Computed values

## wurtzite zinc telluride [#186]
GGA-PBE results
remark: doubtful
mean electronic relative permittivity: 8.761
long-wavelength refractive index (mean over directions): 2.960
experimental value: ZnTe (F-43m): electronic permittivity 7.28 (300 K); ZnTe (zincblende, F-43m): refractive index 2.72 (at 2870 nm)

## potassium hexafluoropalladate(IV) [#225]
GGA-PBEsol results
mean electronic relative permittivity: 2.377
long-wavelength refractive index (mean over directions): 1.542
birefringence (extraordinary less ordinary index): 0.000
lowest optical phonon at the zone centre (negative if imaginary): 69.03 cm⁻¹

## AlBNP [#156]
GGA-PBEsol results
remark: doubtful
mean electronic relative permittivity: 7.493
long-wavelength refractive index (mean over directions): 2.737

## InAl2PAs2 [#119]
GGA-PBEsol results
remark: doubtful
mean electronic relative permittivity: 10.34
long-wavelength refractive index (mean over directions): 3.216

## CsCaI2Br [Pmmm], -2% biaxial strain in the (001) plane
GGA-PBEsol results
mean electronic relative permittivity: 3.603

## Ti2CO2 [#119], P = 3 GPa
GGA-PBEsol results
remark: doubtful
mean electronic relative permittivity: 9.320

## zinc-blende boron nitride
LDA results
mean electronic relative permittivity: 4.560
long-wavelength refractive index (mean over directions): 2.135
birefringence (extraordinary less ordinary index): 0.000
experimental value: electronic permittivity 4.5 (cubic, 300 K), refractive index 2.117 (zincblende, visible range); BN (hexagonal layered (hBN), P63/mmc): size of the birefringence 0.9 (single crystal, at 250 nm, optically negative, imaging spectroscopic ellipsometry)

## GeSiO4 [#65], lattice fixed to that of TiSiO4
GGA-PBEsol results
mean electronic relative permittivity: 4.030
long-wavelength refractive index (mean over directions): 2.008

## anti-K2NiF4-type Ca4Bi2O, -1.5% [001] uniaxial strain
GGA-PBEsol results
remark: doubtful
mean electronic relative permittivity: 11.63
long-wavelength refractive index (mean over directions): 3.411

## wurtzite cadmium monosulfide, +1.5% equibiaxial strain in (0001), other strain components zero
GGA-PBE results
remark: doubtful
mean electronic relative permittivity: 6.274
long-wavelength refractive index (mean over directions): 2.505
experimental value: unstrained CdS (P63mc): refractive index 2.34 (low-intensity index); unstrained CdS (wurtzite, P63mc): electronic permittivity 5.4

## orthorhombic barium metatitanate, -4.5% (010) biaxial strain
GGA-PBEsol results
mean electronic relative permittivity: 5.858
long-wavelength refractive index (mean over directions): 2.420
experimental value: unstrained BaTiO3 (P4mm): electronic permittivity 5.76 (approximate, square of visible refractive index 2.4); unstrained BaTiO3 (orthorhombic, Amm2): refractive index 2.395 (at 589 nm, least principal value)

## ScInN2 [P3m1], +3.6% biaxial strain in the (0001) plane, other dimensions held
GGA-PBE results
remark: doubtful
mean electronic relative permittivity: 7.454
long-wavelength refractive index (mean over directions): 2.730

## rock-salt lead monotelluride [#225]
GGA-PBE results
remark: doubtful
mean electronic relative permittivity: 26.33
long-wavelength refractive index (mean over directions): 5.131
experimental value: electronic permittivity 32.8 (low temperature), refractive index 5.64

## TiSi2C3 [#119], +2% (001) biaxial strain
GGA-PBE results
remark: doubtful
mean electronic relative permittivity: 10.89

## CaCd2P2 [#164], +0.8% [11-20] uniaxial strain
GGA-PBEsol results
remark: doubtful
mean electronic relative permittivity: 12.22
long-wavelength refractive index (mean over directions): 3.496

## InAl2N3 [P3m1], -1.5% biaxial strain in the (0001) plane
GGA-PBEsol results
remark: doubtful
mean electronic relative permittivity: 5.737

## Sn2SiGeO8 [#71], +1% (001) biaxial strain
GGA-PBE results
remark: doubtful
mean electronic relative permittivity: 4.631
long-wavelength refractive index (mean over directions): 2.152

## MgZn3O4 [#156], +2.4% equibiaxial strain in (0001), other strain components zero
GGA-PBEsol results
remark: doubtful
mean electronic relative permittivity: 4.665
long-wavelength refractive index (mean over directions): 2.160

## vacancy-ordered double perovskite cesium hexaiodozirconate, +1.6% (001) biaxial strain
GGA-PBEsol results
mean electronic relative permittivity: 4.694
long-wavelength refractive index (mean over directions): 2.167

## SrCa2F6 [#164]
r²SCAN results
mean electronic relative permittivity: 2.192

## CaPbS2 [P4/mmm], on the lattice of CaPbSe2
GGA-PBE results
remark: doubtful
mean electronic relative permittivity: 9.271
long-wavelength refractive index (mean over directions): 3.045

## YScAlN3 [P3m1], on the lattice of YScGaN3
LDA results
mean electronic relative permittivity: 9.478

## cubic BaZrO3 [Pm-3m]
GGA-PBE results
mean electronic relative permittivity: 4.877
experimental value: electronic permittivity 4

## Be2Cd3S4Te [#119]
GGA-PBEsol results
remark: doubtful
mean electronic relative permittivity: 7.188
long-wavelength refractive index (mean over directions): 2.681

## palladous bromide [#15], +3.6% [001]/[010] shear strain
PBE+D3(BJ) results
remark: doubtful
mean electronic relative permittivity: 7.064
long-wavelength refractive index (mean over directions): 2.658

## wurtzite aluminium antimonide, +0.75% (0001) biaxial strain
LDA results
remark: doubtful
mean electronic relative permittivity: 11.69
experimental value: unstrained AlSb (cubic, F-43m): electronic permittivity 9.88

## MgCdZn2O4 [Amm2], +1.5% uniaxial strain along [010], other dimensions held
GGA-PBE results
remark: doubtful
mean electronic relative permittivity: 5.053
long-wavelength refractive index (mean over directions): 2.248

## Li6SbBi [R-3m], +1% biaxial strain in the (0001) plane, other dimensions held
GGA-PBEsol results
remark: doubtful
mean electronic relative permittivity: 11.36
long-wavelength refractive index (mean over directions): 3.371

## zinc-blende AlAs [F-43m]
GGA-PBE results
mean electronic relative permittivity: 9.562
experimental value: electronic permittivity 8.2 (zinc-blende)

## wurtzite gallium mononitride [#186], P = 12 GPa
PBE+D3(BJ) results
mean electronic relative permittivity: 5.543
long-wavelength refractive index (mean over directions): 2.354
birefringence (extraordinary less ordinary index): 0.038
experimental value: GaN (P63mc) at ambient pressure: refractive index 2.33; GaN (wurtzite, P63mc) at ambient pressure: electronic permittivity 5.35 (high-frequency)

## SnS2 [Fd-3m], +0.5% biaxial strain in the (001) plane
GGA-PBE results
remark: doubtful
mean electronic relative permittivity: 6.996
experimental value: unstrained SnS2 (P-3m1): electronic permittivity 7.6 (in the basal plane, infrared reflectivity)

## zinc rhodate [#227]
GGA-PBEsol results
remark: doubtful
mean electronic relative permittivity: 9.043
long-wavelength refractive index (mean over directions): 3.007